| Formula | Symmetry | System | Theory | Remark | Result | measured |
|---|---|---|---|---|---|---|
| Rb2TaNbO6 | Pmm2 | - | DFT (PBEsol) | - | heat of formation -2.63 eV atom⁻¹ | - |
| Ca2TiGeAs4 | I-4, no. 82 | - | PET-OMAD-S (machine-learned potential) | - | heat of formation -0.57 eV atom⁻¹ | - |
| Mg2ZrTiO6 | P4/mmm, no. 123 | 5 GPa, Cmmm starting geometry | SevenNet-0 (machine-learned potential) | - | enthalpy difference with respect to the P4/mmm structure 0.000 meV/atom | - |
| MoSSe | P-3m1, no. 164 | - | PET-MAD-S 1.6+D3(BJ) (machine-learned potential) | - | elastic stiffness c44 9.19 GPa; ν_H 0.223 | - |
| GeSb2S2Te2 | R3m | - | rev-vdW-DF2 | - | lattice parameter along the a axis 4.065 Å; c lattice constant 38.53 Å; density 5.740 g/cm^3; mean nearest-neighbour (NN) spacing 2.819 Å; shortest S–X distance (X in the first shell) 2.593 Å; distance from S to its farthest first-shell neighbor 2.700 Å | - |
| SnCSi6 | R3m, no. 160 | - | DFT (LDA) | - | electronic density of states near the Fermi level (within about 0.2 eV) 0.102 states/eV per atom | - |
| Be2AlN2Cl | P-6m2, no. 187 | - | DFT (r2SCAN) | doubtful | directional harmonic mean hole mass ⟨1/m_h*⟩⁻¹ 0.728 m_e | - |
| sodium lanthanum titanate | Amm2, no. 38 | +5.4% [010]/[001] shear strain | AM05 | doubtful | directional harmonic mean hole mass ⟨1/m_h*⟩⁻¹ 1.338 m_e | - |
| elpasolite Rb2KCrF6 | - | - | revPBE | - | magnetization M 0.30 μB/atom | - |
| MgCdV2O7 | Ima2, no. 46 | - | DFT (r2SCAN) | - | maximum atom-resolved spin moment 0.000 μB | - |
| alpha-tin | - | - | DFT (r2SCAN) | without LO-TO splitting | highest optical phonon frequency at Γ 191 cm⁻¹ | Sn (alpha-Sn, diamond structure, Fd-3m): highest zone-centre phonon 197 cm⁻¹ (film, Raman spectroscopy) |
| Co2Cu3Al2 | R3m, no. 160 | +1% biaxial strain parallel to (0001) | DFT (PBEsol) | - | cell volume per atom 12.2 Å3/atom | - |
| Rb2NaAgTi2O6 | C2, no. 5 | +6.75% [001]/[010] shear strain | DFT (PBEsol) | doubtful | directional harmonic mean hole mass ⟨1/m_h*⟩⁻¹ 3.827 m_e | - |
| In2NiAg2Cu7 | Pmm2, no. 25 | - | DFT (LDA) | - | electronic density of states near the Fermi level (within about 0.4 eV) 0.365 states/eV per atom | - |
| Pb2ZrTiO6 | P4mm | -2% uniaxial strain along [110] | DFT (PBEsol) | - | cell volume per atom 13.4 Å3/atom | - |
| Ge2ZrTiO6 | I4mm, no. 107 | - | DFT (LDA) | - | computed minimum direct band gap 2.562 eV | - |
| Ni3Ag3Sn2 | Amm2, no. 38 | (001) in-plane biaxial strain of -3%, no out-of-plane cell relaxation | AM05 | - | electronic density of states near the Fermi level (within about 0.2 eV) 0.545 states/eV per atom | - |
| SnAl2 | P-3m1, no. 164 | - | DFT (PBE) | without LO-TO splitting | highest optical phonon frequency at Γ 272 cm⁻¹ | - |
| SnGe3 | P3m1, no. 156 | (11-20) in-plane biaxial strain of +1.5%, no out-of-plane cell relaxation | revPBE+D3(BJ) | - | computed electronic band gap 0.00 eV | - |
| InScAl2Se6 | Cm, no. 8 | - | DFT (r2SCAN) | - | density 4.698 g/cm^3; mean nearest-neighbour (NN) spacing 2.501 Å; lattice parameter along the a axis 16.52 Å; lattice parameter b 3.934 Å; c lattice constant 7.629 Å; interaxial angle β in the conventional cell 101.3 degrees | - |
| Ga4Te2SeS | P3m1, no. 156 | -2.4% biaxial strain parallel to (0001) | PET-MAD-S 1.6+D3(BJ) (machine-learned potential) | - | total energy per atom referenced to zero strain 10.69 meV/atom; mean in-plane stress σ_∥ (positive = tensile) -2.762 GPa | - |
| BaSrMgReO6 | F-43m | +0.75% uniaxial strain along [001] | PET-OMat-S (machine-learned potential) | - | cell volume per atom 13.2 Å3/atom | - |
| CsW2O6 | Fd-3m | -3% biaxial strain in the (001) plane | PET-MAD-S 1.6 (machine-learned potential) | - | total energy per atom referenced to zero strain 20.59 meV/atom; mean in-plane stress σ_∥ (positive = tensile) -7.746 GPa | - |
| CdZn5O6 | P3m1 | - | DFT (PBE) | - | lattice parameter along the a axis 3.331 Å; c lattice constant 16.36 Å; density 5.652 g/cm^3; mean nearest-neighbour (NN) spacing 2.013 Å | - |
| Hf2CuAl3 | Cm, no. 8 | -2% biaxial strain parallel to (001) | DFT (PBEsol) | - | electronic density of states near the Fermi level (within about 0.2 eV) 0.388 states/eV per atom; total energy per atom referenced to zero strain 11.47 meV/atom; mean in-plane stress σ_∥ (positive = tensile) -5.437 GPa | - |
| MgBe2P2 | P-3m1 | - | DFT (r2SCAN) | without LO-TO splitting | highest optical phonon frequency at Γ 530 cm⁻¹ | - |
| HfZrN2O | Cm | +4.5% biaxial strain in the (010) plane, other dimensions held | DFT (LDA) | doubtful | electron effective mass 1.96 m_e | - |
| SnSSe | P63mc, no. 186 | +0.8% biaxial strain parallel to (0001) | PBE+D3(BJ) | - | lattice parameter along the a axis 3.784 Å; c lattice constant 11.69 Å; density 5.263 g/cm^3; mean nearest-neighbour (NN) spacing 2.652 Å; shortest Sn–X distance (X in the first shell) 2.623 Å; distance from Sn to its farthest first-shell neighbor 2.710 Å | - |
| SrZrCo4As4 | C2/m, no. 12 | moments aligned ferromagnetically | WC | doubtful: it includes the strain energy of another functional's geometry | heat of formation -0.55 eV atom⁻¹ | - |
| ScBN2 | C2/m | - | rev-vdW-DF2 | - | heat of formation -1.26 eV atom⁻¹ | - |
| Ta3Sn | P63/mmc, no. 194 | - | DFT (r2SCAN) | - | electronic density of states near the Fermi level (within about 0.2 eV) 0.973 states/eV per atom | - |
| RhCu3 | Cmmm, no. 65 | (001) in-plane biaxial strain of +1.5%, no out-of-plane cell relaxation | DFT (PBE) | without LO-TO splitting | highest optical phonon frequency at Γ 232 cm⁻¹ | - |